Calculated properties

hexagonal LaBr3 | r2SCAN+rVV10 | cell volume per atom: 31.0 Å^3/atom; vs lab value: volume = 30.98 Å³/atom (diffraction)
LiGe2As3 in Cc | r2SCAN+D4 | cell volume per atom: 22.6 Å^3/atom
SrCuBi in P6_3/mmc | r2SCAN meta-GGA | cell volume per atom: 27.7 Å^3/atom
Th3InC in Pm-3m | DFT (PBEsol) | cell volume per atom: 25.4 Å^3/atom
AcAg in Pm-3m | r2SCAN meta-GGA | cell volume per atom: 30.9 Å^3/atom
Sc4NI5 in C2/m | r2SCAN+rVV10 | cell volume per atom: 27.2 Å^3/atom
LiGe2Br5 in C2/c | r2SCAN+rVV10 | cell volume per atom: 27.0 Å^3/atom
Co2CrO6 in P-31m | r2SCAN meta-GGA | cell volume per atom: 8.6 Å^3/atom
PdCl2 in Immm | r2SCAN+rVV10 | cell volume per atom: 23.0 Å^3/atom; vs lab value: PdCl2 (Pnnm): volume = 23.33 Å³/atom (diffraction)
TlICl in I4/mmm | r2SCAN+rVV10 | cell volume per atom: 35.7 Å^3/atom
double perovskite Cs2AgAsCl6 in Fm-3m | HSE06 hybrid DFT | cell volume per atom: 29.1 Å^3/atom
CaAuAs in P6_3/mmc | r2SCAN+rVV10 | cell volume per atom: 22.0 Å^3/atom
PbCO3 in R3m | r2SCAN+rVV10 | cell volume per atom: 12.8 Å^3/atom; vs lab value: PbCO3 (Pnma): volume = 13.54 Å³/atom (diffraction)
CaScO2 in R-3m | r2SCAN meta-GGA | cell volume per atom: 12.1 Å^3/atom
SrTiN2 in I-42d | r2SCAN meta-GGA | cell volume per atom: 15.6 Å^3/atom
HfH in R3m | r2SCAN meta-GGA | cell volume per atom: 12.2 Å^3/atom